Computed values

DFT (r2SCAN) predicts that Sc3ZrPt2 (space group No. 26) has an average Bader volume of Sc of 11.8 Å³, an average Bader volume of Zr of 16.8 Å³ and an average Bader volume of Pt of 35.0 Å³.

r²SCAN+rVV10 predicts that RbGeVTe3 (space group No. 11) has an effective density of states at the valence band edge at 300 K of 8e+19 cm⁻³, a separation of the two highest valence bands in the VBM spin channel of 0.26 eV and an energy distance to the opposite-spin VBM of 0.02 eV.

DFT (r2SCAN) gives MnCo3C (space group No. 221) a V/N of 10.5 Å3/atom.

DFT (r2SCAN) gives Sc13Mg2 (space group No. 2) an average Bader volume of Sc of 23.6 Å³ and an average Bader volume of Mg of 30.5 Å³.

DFT (r2SCAN) gives MgZrGaAl (space group No. 47) a modulus of rigidity of 72.2 GPa, a Young's modulus (Y) of 172 GPa, a Poisson's coefficient ν of 0.19, a density ρ of 4.89 g/cm^3, a bulk modulus B of 92.1 GPa and an A_U of 0.05.

r²SCAN+rVV10 gives C12H14Cl4N4O2Pt (space group P-1) an electron effective mass m* of 4.40 m_0.

DFT (r2SCAN) predicts that Pd5ZnSb (space group P4/mmm) has a n(Pd 4d) per atom summed over filled states of 9.4, a Pd 4d-band center vs. E_F (occupied states) of -2.60 eV, a n(Zn 3d) per atom summed over filled states of 10, a Zn 3d-band center vs. E_F (occupied states) of -6.75 eV, a n(Sb 5s) per atom summed over filled states of 1.5 and a Sb 5s-band center vs. E_F (occupied states) of -10.10 eV.

hybrid DFT (HSE06) predicts that Ba3Ti3O8 (space group No. 2) has a calculated smallest direct band-gap energy E_g,dir of 0.97 eV.

r²SCAN+rVV10 gives CsReCl6 (space group No. 148) a n(Cs 5p) per atom summed over filled states of 6.0, a Cs 5p-band center vs. E_F (occupied states) of -7.03 eV, a n(Re 5d) per atom summed over filled states of 4.8, a Re 5d-band center vs. E_F (occupied states) of -3.84 eV, a n(Cl 3p) per atom summed over filled states of 5.4 and a Cl 3p-band center vs. E_F (occupied states) of -2.79 eV.

r²SCAN+rVV10 predicts that Cs3LaSb2Te6 (space group No. 12) has a V_zz(La) of 4.37 ×10²¹ V/m², an asymmetry parameter η of the La EFG tensor of 0.14, a La NQCC (absolute value) of 21.8 MHz, a highest nuclear quadrupole resonance frequency of lanthanum of 4.66 MHz, a V_zz(Sb) of -1.87 ×10²¹ V/m² and an asymmetry parameter η of the Sb EFG tensor of 0.01.

DFT (r2SCAN) gives Li2CuScO4 (space group No. 119) a net spin moment of 0.00 μB/atom.

r²SCAN+rVV10 gives CaYbAsBr (space group No. 160) an average Bader volume of Ca of 14.5 Å³, an average Bader volume of Yb of 17.8 Å³, an average Bader volume of As of 38.1 Å³ and an average Bader volume of Br of 36.8 Å³.

r²SCAN+U predicts that Cu(BF4)F (space group No. 85) has an average Bader volume of Cu of 8.9 Å³, an average Bader volume of B of 1.0 Å³ and an average Bader volume of F of 13.2 Å³.

r²SCAN+U predicts that BaCo2Sn2O7 (space group No. 12) has a 11 component of the elastic stiffness tensor in Voigt notation of 287 GPa, a 12 component of the elastic stiffness tensor in Voigt notation of 112 GPa, a 13 component of the elastic stiffness tensor in Voigt notation of 99.5 GPa, a 22 component of the elastic stiffness tensor in Voigt notation of 282 GPa, a 23 component of the elastic stiffness tensor in Voigt notation of 101 GPa and a 33 component of the elastic stiffness tensor in Voigt notation of 255 GPa.

DFT (r2SCAN) predicts that Ba2IrGa7 (space group P-4m2) has a worst-axis resistivity scaling figure of merit ρ_0 × λ of 36.9 ×10⁻¹⁶ Ω m².

r²SCAN+rVV10 predicts that CsGa2Bi2 (space group No. 139) has a lightness (L*) of 71, a CIELAB red-green coordinate a* of 2, a b* coordinate in CIELAB colour space of 2 and a C*_ab of 2.

r²SCAN+U shifted to the HSE06 gap gives wolframite-type MnReO4 (space group No. 13) a n at 589 nm along the indicatrix axis 19° from the crystallographic c axis of 1.80, a n (λ = 589 nm, E at 5° to b) of 2.61 and a 589 nm refractive index along an indicatrix axis inclined at 21° to a of 2.74.

DFT (r2SCAN) gives La2Ir3AuGa4 (space group No. 115) a n(Au 5d) per atom summed over filled states of 9.5, an Au 5d-band center vs. E_F (occupied states) of -5.52 eV, a n(Ga 4s) per atom summed over filled states of 1.2, a Ga 4s-band center vs. E_F (occupied states) of -7.01 eV, a n(Ga 4p) per atom summed over filled states of 2.1 and a Ga 4p-band center vs. E_F (occupied states) of -3.43 eV.

DFT (r2SCAN) predicts that Ba2Au6AlBi (space group No. 166) has a V_zz(Bi) of 45.6 ×10²¹ V/m², an asymmetry parameter η of the Bi EFG tensor of 0.00, a Bi NQCC (absolute value) of 465 MHz and a highest nuclear quadrupole resonance frequency of bismuth of 77.5 MHz.

r²SCAN+rVV10 predicts that C7H3KN2O6 (space group No. 15) has a V/N of 11.4 Å3/atom. In experiments on it, the volume is 12.21 Å³/atom (298 K, diffraction).

r²SCAN+U+rVV10 predicts that Cs3Tl3VI8 (space group No. 166) has an occupied V 3d band centre relative to the VBM of -0.62 eV, a n(I 5p) per atom summed over filled states of 5.5 and an occupied I 5p band centre relative to the VBM of -1.67 eV.

r²SCAN+rVV10 gives SrUP2S8 (space group No. 135) a magnetisation μ_0M of 0.080 T.

DFT (r2SCAN) gives Hf4Se5S (space group No. 12) a mean Bader effective charge Q_B of Hf of 1.87 e, a mean Bader effective charge Q_B of Se of -1.11 e and a mean Bader effective charge Q_B of S of -1.94 e.

DFT (r2SCAN) gives chalcopyrite ZnSiN2 a hole effective mass in the ab plane of 1.3 m_0 and a m_h* (∥ c) of 1.6 m_0.